Computed values

Within DFT (r2SCAN), tetragonal Co4NiAl5 (110) (P4/mmm) (6.0 Å slab) is found to have a work function of 4.87 eV.
The (101) surface of La2Zr2O5Te2 (I4/mmm) (12.2 Å film) was studied in r²SCAN+D3(BJ)-ATM, where its electron affinity equals 1.96 eV.
A Sb-for-Te substitution (site 2 of 5) in triclinic WMo3Se3Te5 (P1) (substitution level 1/10) was studied in r²SCAN+rVV10, where its substitution energy equals 1.15 eV.
Within DFT (PBEsol), a Ga-for-In substitution in cubic HfRuRhIn (F-43m) (substitution level 1/8) is found to have a density of states within about 0.4 eV of the Fermi level of 0.186 states/eV per atom.
A Ti-for-Nb substitution (site 2 of 2) in orthorhombic NbRh (Pmma) (substitution level 1/12) was studied in hybrid DFT (HSE06) (remark: doubtful: the cells may differ in a second way, such as a distortion that only some of them made, so their differences needn't come from the stated change), where its density of states within about 0.4 eV of the Fermi level equals 0.449 states/eV per atom.
Within r²SCAN+SOC, tetragonal Hf2RuZn (110) (P4/mmm) (6.8 Å slab) (remark: doubtful) is found to have a density of states within about 0.2 eV of the Fermi level of 0.685 states/eV per atom.
orthorhombic Nb6Mo5Ru (001) (Immm) (6.8 Å slab) was studied in HISS, where its work function equals 4.77 eV.
Within mBEEF, the (10-10) surface of La3IrSn3Ge2 (P-62m) (6.6 Å film) is found to have a density of states within about 0.2 eV of the Fermi level of 0.551 states/eV per atom.
A Te-for-Bi substitution (site 1 of 2) in monoclinic bismuth disulfide (BiS2) (C2/m) (substitution level 1/12) was studied in rVV10, where its substitution energy equals 1.71 eV.
tetragonal PtPd4Cu4 (110) (I4/mmm) (11.4 Å slab) was studied in PET-OMat-S (machine-learned potential), where its surface energy equals 1.48 J/m².
Within DFT (r2SCAN), an As-for-N substitution (site 1 of 5) in monoclinic Ga7AlN5P3 (Pm) (substitution level 1/10) is found to have a lattice constant a of 5.715 Å, a lattice constant b of 3.462 Å, a lattice constant c of 12.06 Å, a mean distance from the doped site to its 4 nearest neighbours of 2.363 Å and a change in volume per atom of 4.242 %.
Within DFT (PBEsol), tetragonal SnCdSe2 (110) (P4/mmm) (11.6 Å slab) is found to have a work function of 4.29 eV.
Within EAM (force field), the (100) surface of Ti5Cu (Cmmm) (4.0 Å film) is found to have a surface energy of 1.49 J/m².
Within PET-OMat-S (machine-learned potential), hexagonal MnFe2Ni (P-6m2) is found to have a lowest optical phonon at the zone centre (negative if imaginary) of 122.4 cm⁻¹.
A Sc-for-In substitution in chalcopyrite silver indium sulfide (I-42d) (substitution level 1/8) was studied in PET-OMAD-S (machine-learned potential), where its substitution energy equals -2.69 eV.
A neutral vacant Sn site in hexagonal HfRhSn (P-62c) (36-atom simulation cell) was studied in r²SCAN-L, where its density of states within about 0.4 eV of the Fermi level equals 0.442 states/eV per atom.
A (110)-oriented film of PdCu4Zn5 (film thickness ~8 Å) was studied in DFT (r2SCAN), where its calculated band gap equals 0.00 eV.
Within hybrid DFT (HSE06), BeZnGe2As4 (I-4) is found to have a volume of 21.2 Å³ per atom.
tetragonal HfWO4 (100) (P4/nmm) (7.1 Å slab) was studied in PET-OMat-S (machine-learned potential) (remark: doubtful: the cells may differ in a second way, such as a distortion that only some of them made, so their differences needn't come from the stated change), where its surface energy equals 1.39 J/m².
NbWS4 (P2/m) was studied in SCAN+rVV10, where its density of states within about 0.4 eV of the Fermi level equals 0.448 states/eV per atom.
A freestanding sheet of monoclinic platinum ditelluride (PtTe2) (C2/m) (3-layer slab) was studied in DFT-LDA, where its work function equals 4.74 eV. In the lab, PtTe2 (1T, P-3m1) shows a work function of 4.65 eV (single crystal, (001) face, ultraviolet photoelectron spectroscopy).
tetragonal MnNiCu2 (I-4m2) was studied in hybrid DFT (HSE06), where its net moment equals 1.17 μB per atom.
Within r²SCAN+rVV10, a neutral vacant O site (site 3 of 5) in monoclinic Ca2VMnO7 (Cm) (pure-element reservoirs, 33-atom supercell) (remark: doubtful: it includes the strain energy of another functional's geometry) is found to have a defect formation energy of 2.34 eV.
monoclinic Lu4SO7 (Cm) was studied in DFT (r2SCAN), where its elastic Debye temperature equals 340.8 K.
Within MACE-MPA-0 (machine-learned potential), orthorhombic NbNi4 (Imma) is found to have a volume of 12.2 Å³ per atom.
monoclinic In4GaPAs4 (010) (Cm) (8.4 Å slab) was studied in hybrid DFT (HSE06), where its electron affinity equals 3.76 eV.
Within DFT (PBEsol), the (110) surface of Ge3Te4 (C2/m) (11.4 Å film) is found to have a density of states within about 0.2 eV of the Fermi level of 0.351 states/eV per atom.
Within DFT (PBEsol), Ba4SeTe3 (Cmmm) is found to have a volume of 40.1 Å³ per atom.
Within DFT (r2SCAN), the (100) surface of CdZn4S3Se2 (I-4m2) (7.8 Å film) is found to have an ionization potential of 5.78 eV.
Within DFT (PBEsol), a Zn-for-Ge substitution (4-fold site) in tetragonal germanium nitride (Ge3N4) (I41/amd) (substitution level 1/12) (remark: doubtful) is found to have a net spin moment of the cell of 0.484 μB and a largest spin moment on one atom of 0.051 μB.
Cr2AgS4 (C2/m) was studied in DFT (PBEsol), where its net moment equals 0.71 μB per atom.
Within DFT (r2SCAN), a (001)-oriented film of AuSn4 (thickness of about 10 Å, with substitution of the outermost Sn by In) is found to have a work function of 3.92 eV.